Calculated properties

Crystal & Symmetry & Case & Functional & Remark & Result & lab value \\
\hline
strontium diiodide & Pnma & - & r2SCAN+rVV10 & - & magnetic moment 0.00 μB per atom & - \\
Cs4PbSBr4 & Pmm2 & - & r2SCAN+rVV10 & - & formation energy -1.74 eV per atom & - \\
chalcopyrite CuTlSe$_{2}$ & - & - & r²SCAN & - & magnetic moment 0.00 μB per atom & - \\
zinc-blende cobaltous oxide & - & transition: Néel & PBE force theorem & - & Curie-Weiss temperature by the force theorem -592 K; magnon bandwidth by the force theorem 131 meV; magnon speed by the force theorem 40.9 km/s & CoO (Fm-3m): Curie-Weiss temperature = -330 K (fcc magnetic ion lattice) \\
OsUNaO$_{6}$ & Cm & - & r²SCAN & - & density 7.41 g/cm³; energy above competing phases 58 meV/atom; cohesive energy 5.74 eV/atom & - \\
Ti$_{5}$Rb$_{2}$O$_{8}$N$_{2}$ & Cm & - & r2SCAN+rVV10 & - & density 4.34 g/cm³; energy above competing phases 28 meV/atom; cohesive energy 6.26 eV/atom & - \\
Na5Fe6Ge2As4 & Cm & - & r²SCAN & - & largest atomic moment 2.95 μB; magnetisation 0.00 T; size of the spin polarisation at Fermi level 0.0 %; lead of parallel spins over the best other order -187 meV per magnetic atom & - \\
double perovskite ScBa$_{2}$SbO$_{6}$ & - & - & r²SCAN & - & energy to give off O2 6.61 eV per molecule; mass that the first step gives off as O2 8.9 % & - \\
TiHfS$_{2}$ & P-6m2 & - & r²SCAN & - & density 7.52 g/cm³; energy above competing phases 4 meV/atom; cohesive energy 5.90 eV/atom; states at Fermi level 0.10 per eV per atom & - \\
Ni2In-type NiMnGe & - & - & r²SCAN & - & bulk modulus 138 GPa & - \\
Ag$_{2}$YLaTe$_{4}$ & P-3m1 & - & r2SCAN+rVV10 & - & formation energy -1.10 eV per atom & - \\
CoLaAsO & P4/nmm & - & r²SCAN & the magnetic order is undecided & magnetic moment 0.16 μB per atom & saturation moment per atom = 0.07 μB (tetragonal ZrCuSiAs-type layered oxypnictide, powder, magnetization) \\
WGdBaKO$_{6}$ & F-43m & - & r2SCAN+rVV10 & - & density 6.93 g/cm³; energy above competing phases -18 meV/atom; cohesive energy 6.30 eV/atom & - \\
BeWB & P6$_{3}$/mmc & - & GGA-PBE & - & bulk modulus 274 GPa & - \\
Bi$_{3}$NaO$_{4}$Cl$_{2}$ & Amm2 & - & G0W0@r2SCAN (with r2SCAN's spin-orbit coupling added) & - & theoretical least direct gap by G0W0 with spin-orbit coupling 3.82 eV; theoretical excess of the least direct gap over the band gap by G0W0 with spin-orbit coupling 0.18 eV & - \\
Na2CuPdCl6 & P21/m & - & r2SCAN+rVV10 & - & largest atomic moment 0.58 μB; magnetisation 0.00 T; lead of parallel spins over the best other order -6.3 meV per magnetic atom & - \\